Calculated properties

Measurements on W0.75Mo0.25S2 (alloy, P63/mmc) find a band gap of 2.27 eV (1 layer, 300 K, scanning tunnelling spectroscopy).
Q: What does DFT-HSE06 give for a nanosheet of ordered W0.75Mo0.25S2 (No. 8) (2-layer slab)?
A: The computed Eg (direct) is 2.268 eV.

Q: What does DFT-PBE give for a neutral O vacancy (site 4 of 4) in Ba2LaCu3O7 (Pmmm) (26-atom cell, from the pure elements)?
A: The ΔEf is 2.0 eV.

Q: What does HSE06@PBE give for a nanosheet of ordered Sn0.5Ge0.5Se0.5Te0.5 (No. 11) (1-layer) (remark: doubtful)?
A: The ionization potential is 4.4 eV.

Q: What does DFT-PBE give for the delta′-NbN (11-20) surface (thickness t = 8.9 Å) (remark: doubtful: it includes the strain energy of another functional's geometry)?
A: The surface formation energy is 2.7 J m-2.